First-principles data

Task: estimate the DFT (r2SCAN) result for A15 AlMo$_3$ (#223) (remark: without LO-TO splitting).
Answer: ω$_{max}$(Γ) 353 1/cm

Q: What does HSE06+D3 give for CH4 (C2/c) (remark: without LO-TO splitting)?
A: The ω$_{max}$(Γ) is 3171 1/cm.

Task: estimate the DFT (r2SCAN) result for Ir$_2$Mn (#65) (uniaxial [010] strain of +3.6%) (remark: without LO-TO splitting).
Answer: ω$_{max}$(Γ) 236 1/cm

Task: estimate the DFT (PBEsol) result for ordered Cs$_{0.75}$Rb$_{0.25}$AsH (#1) (at 2 GPa) (remark: without LO-TO splitting).
Answer: ω$_{max}$(Γ) 1931 1/cm

Q: What does PET-OMat-S (machine-learned potential) give for indium vanadate-III (sheared by +0.75% between the [010] and [001] axes) (remark: without LO-TO splitting)?
A: The ω$_{max}$(Γ) is 896 1/cm.
Experimentally, unstrained InVO4 (Cmcm) has a highest zone-centre phonon of 918 cm⁻¹ (Raman).

Q: What does DFT (PBEsol) give for D019 MoRh3 (P63/mmc) (remark: without LO-TO splitting)?
A: The ω$_{max}$(Γ) is 245 1/cm.

Q: What does bond-order (force field) give for hexagonal zinc telluride (#186) (ε$_{biax}$ = +3% in the (11-20) plane, all other strains zero) (remark: without LO-TO splitting)?
A: The ω$_{max}$(Γ) is 226 1/cm.
Measurements on unstrained ZnTe (F-43m) find a highest zone-centre phonon of 176.8 cm⁻¹ (inelastic neutron scattering at room temperature).

Q: What does HSE06+D3(BJ) give for ordered Zr$_{0.5}$Ti$_{0.5}$Te$_2$ (#10) (uniaxial [001] strain of -1%) (remark: without LO-TO splitting)?
A: The ω$_{max}$(Γ) is 286 1/cm.

Task: estimate the DFT (PBEsol) result for lead metasilicate (#221) (under biaxial strain of -1.5% in the (001) plane) (remark: without LO-TO splitting).
Answer: ω$_{max}$(Γ) 596 1/cm

Task: estimate the DFT (r2SCAN) result for IrCdNaH$_6$ (#216) (at 7.5 GPa) (remark: without LO-TO splitting).
Answer: ω$_{max}$(Γ) 2188 1/cm

Q: What does hybrid DFT (HSE06) give for platinum ditelluride (#164) (sheared by +1.5% between the [1-100] and [11-20] axes) (remark: without LO-TO splitting)?
A: The ω$_{max}$(Γ) is 178 1/cm.

Task: estimate the DFT (r2SCAN) result for BiLaCa$_2$O$_6$ (#12) (fixed Ca$_2$LaNbO$_6$ cell) (remark: without LO-TO splitting).
Answer: ω$_{max}$(Γ) 693 1/cm